Within PBEsol, the Co-Pt-Cu compound Co₄Pt₅Cu in P4/mmm is found to have a polycrystalline longitudinal elastic wave velocity vl of 4.964 km s⁻¹, a speed of sound (shear waves, polycrystal) of 2.667 km s⁻¹ and a Debye temperature derived from elastic moduli of 376.8 K.
Within r²SCAN, the Ni-Zn compound Ni₈Zn in I4/mmm is found to have an electronic DOS in a window of about ±0.2 eV centered on the Fermi energy of 1.152 states/eV per atom, a degree of spin polarisation around EF of -70.64 %, an isotropic shear modulus μ (Hill approximation) of 94.72 GPa, an E_VRH of 246.2 GPa, an elastic stiffness constant C11 of 358.2 GPa and an elastic stiffness constant C12 of 88.29 GPa.
SeO2Br2 in P4/mmm (on the lattice of TeO2Br2) was studied in LAK, where its electronic DOS in a window of about ±0.2 eV centered on the Fermi energy equals 0.622 states/eV per atom.
AgGaSeSO₈ in C2/m (C2/m order with 100% unlike pairs) was studied in PBEsol, where its median photon energy hν for optical transitions equals 9.054 eV and its E − E(Cm ordering) equals -2.211 meV/atom.
Within r2SCAN+D3(BJ), 6R-TaSe₂ in R3m (at 3 GPa) is found to have a V/N of 21 Å^3/atom. When TaSe2 (P63/mmc) at ambient pressure is measured, the volume is 21.67 Å³/atom (diffraction).
Within MGGAC, the osmium aluminum boride OsAl₂B₂ in P4/mbm (on the lattice of FeAl2B2) is found to have an electronic DOS in a window of about ±0.2 eV centered on the Fermi energy of 0.187 states/eV per atom.
the lutetium scandium antimonide Lu₃ScSb₄ in Pm3̄m was studied in r2SCAN+rVV10 (remark: doubtful), where its extinction coefficient κ (λ = 589 nm) equals 1.749.
La₃SiN in Cmcm was studied in MACE-MPA-0 (machine-learned potential) (remark: doubtful: it relaxed to a cell whose proportions differ from the given one's by over 8%), where its incompressibility equals 56 GPa.
6H-ZnS in P6₃mc was studied in MACE-MPA-0 (machine-learned potential), where its V/N equals 20 Å^3/atom. Experiment gives ZnS (4-layer polytype, P63mc) a volume of 19.81 Å³/atom (diffraction).
Within PET-OMat-S (machine-learned potential), the Li-Cu compound Li₈Cu in I4/mmm is found to have a V/N of 17 Å^3/atom.
Within PBEsol+DMFT, the barium nickel oxide BaNiO₃ in P6₃mc (+0.75% biaxial strain in the (0001) plane) is found to have a largest persistent d-electron local moment in the paramagnet of 0.040 Bohr magnetons and an instantaneous d-shell moment (maximum over sites) of 1.183 Bohr magnetons.
the cobalt iron boride CoFe₇B₄ in Amm2 (at 12 GPa) was studied in OFR2, where its net magnetization equals 1.1 μB/atom.